crystal; symmetry; system; functional; remark; top optical phonon [cm-1]; experimental value
Al1 I2 Pd5; -; sheet; MACE-MPA-0 (machine-learned potential); without LO-TO splitting; 244; -
Al1 In2 N4 Sc1; Cm; -; GGA-PBE; without LO-TO splitting; 630; -
lanthanum niobate; P-4m2; same cell size and shape as LuNbO4; GGA-PBE; without LO-TO splitting; 704; unstrained LaNbO4 (monoclinic fergusonite, C2/c): highest zone-centre phonon = 803.4 cm⁻¹ (powder, 300 K, Raman spectroscopy)
tetragonal strontium carbide; I4/mmm; -; GGA-PBEsol; without LO-TO splitting; 1875; highest zone-centre phonon = 1850 cm⁻¹ (powder)
titanium aluminide; Pm-3m; same cell size and shape as ScAl; PBEsol+U; without LO-TO splitting; 236; -
Eu1 Nb2 O6; P4/mmm; -; SevenNet-0 (machine-learned potential); without LO-TO splitting; 723; -
cerium monoxide; Fm-3m; -1.5% biaxial strain parallel to (111); GGA-PBEsol; without LO-TO splitting; 388; -
HfSSe; C2/m; -; r2SCAN+rVV10; without LO-TO splitting; 315; -